First-principles data

| compound | space group | case | functional | remark | result | experimental value |
|---|---|---|---|---|---|---|
| TiVGe2 | #123 | - | MACE-MPA-0 (machine-learned potential) | - | formation energy -0.21 eV per atom | - |
| lithium zirconium nitride | #164 | +1.6% biaxial strain parallel to (0001) | MACE-MPA-0 (machine-learned potential) | - | E_strained − E_unstrained 6.000 meV atom⁻¹; average of the two in-plane principal stresses (tension taken as positive) 5.645 GPa | - |
| cubic lanthanum dihydride | - | pressure: 10 GPa | LDA | - | D(E) averaged from about 0.2 eV below to about 0.2 eV above EF 0.284 states/eV per atom; average electron speed at the Fermi level 5.576 10⁵ m/s; intraband plasma frequency ωp (isotropic average) 4.375 eV; direction-averaged ρλ 14.98 10⁻¹⁶ Ω m² | LaH2 (Fm-3m): plasma energy = 3.88 eV (film, ellipsometry) |
| InGaPSb | #99 | - | r²SCAN | - | mean atomic volume 24.6 A^3/atom | - |
| Li8I7Cl | #225 | - | SevenNet-0 (machine-learned potential) | - | formation energy -1.36 eV per atom | - |
| InBPSb | #160 | +1.5% biaxial strain parallel to (0001) | PBE | - | computed band gap 0.60 eV | - |
| Ag3Ir | #221 | - | vdW-DF-cx | - | D(E) averaged from about 0.4 eV below to about 0.4 eV above EF 0.750 states/eV per atom | - |
| iridium | - | ε_[001] = +2.4%, uniaxial | PBEsol | - | mean atomic volume 14.2 A^3/atom | unstrained Ir (Fm-3m): volume = 14.15 Å³/atom (diffraction) |
| ZrNbC | R3m | - | r²SCAN | - | (ρλ)_ab 12.59 10⁻¹⁶ Ω m²; (ρλ)_c 8.812 10⁻¹⁶ Ω m² | - |
| CdZnTe2 | #156 | - | PBEsol | without LO-TO splitting | highest optical phonon frequency at Γ 176 1/cm | - |
| maldonite (Au2Bi) | - | pressure: 6 GPa | PBEsol | - | bulk modulus B 154 GPa | - |
| columbium | - | - | r²SCAN | - | D(E) averaged from about 0.4 eV below to about 0.4 eV above EF 1.299 states/eV per atom | - |